DFT results

Calculations on SrSnGe (P63/mmc) with DFT (r2SCAN) yield a V/N of 29 Å³/atom.
With DFT (r2SCAN), we obtain for Y2Pt9Sn (P4/mmm) a V/N of 17 Å³/atom.
With r2SCAN+rVV10, we obtain for TlUH2Cl8 (P-1) a V/N of 28 Å³/atom.
Calculations on rubidium gadolinium bis(molybdate) (RbGdMo2O8) (P-3m1) with DFT (r2SCAN) yield a V/N of 20 Å³/atom.
In experiments on SrVF5 (P21/c), the volume is 13.46 Å³/atom (diffraction). With r2SCAN+U, we obtain for SrVF5 (P21/c) a V/N of 13 Å³/atom.
With DFT (r2SCAN), we obtain for FePd9In2 (P4/mmm) a V/N of 15 Å³/atom.
Calculations on RbNiPaS3 (Cmcm) with DFT (r2SCAN) yield a V/N of 24 Å³/atom.
With DFT (r2SCAN), we obtain for Zr4In2CN (P-3m1) a V/N of 18 Å³/atom.
With DFT (r2SCAN), we obtain for YAgAl3 (I-4m2) a V/N of 20 Å³/atom.
Calculations on Y12Ni6Bi (Im-3) with DFT (r2SCAN) yield a V/N of 25 Å³/atom.
With r2SCAN+rVV10, we obtain for Hg2TcO4 (I-42m) a V/N of 16 Å³/atom.
With r2SCAN+U, we obtain for CsFe(SO4)2 (P-3m1) a V/N of 16 Å³/atom.
With DFT (r2SCAN), we obtain for Fe2NiRh5 (I4/mmm) a V/N of 13 Å³/atom.
Calculations on sodium tribromide (NaBr3) (Pnma) with r2SCAN+rVV10 yield a V/N of 31 Å³/atom.
With DFT (r2SCAN), we obtain for Zr2NiGe (P21/m) a V/N of 18 Å³/atom.
With DFT (r2SCAN), we obtain for Zr6NiGa2 (P-62m) a V/N of 20 Å³/atom.
With DFT (r2SCAN), we obtain for ZrPdGa5 (P4/mmm) a V/N of 17 Å³/atom.
With r2SCAN+rVV10, we obtain for Y2Te (C2/m) a V/N of 29 Å³/atom.
With DFT (r2SCAN), we obtain for La3NiCu (C2/m) a V/N of 27 Å³/atom.
When K2Cr2O7 (C2/c) is measured, the volume is 16.30 Å³/atom (293 K, diffraction). Calculations on potassium bichromate (K2Cr2O7) (C2/c) with DFT (r2SCAN) yield a V/N of 16 Å³/atom.
With r2SCAN+rVV10, we obtain for BaCuScTeS2 (Cmcm) a V/N of 25 Å³/atom.
With DFT (r2SCAN), we obtain for Pd12Pt3Ag (P4/mmm) a V/N of 15 Å³/atom.
Calculations on C15H19IN2O2S (P-1) with r2SCAN+rVV10 yield a V/N of 10 Å³/atom.
With r2SCAN+U, we obtain for LiCoPdO4 (Imma) a V/N of 10 Å³/atom.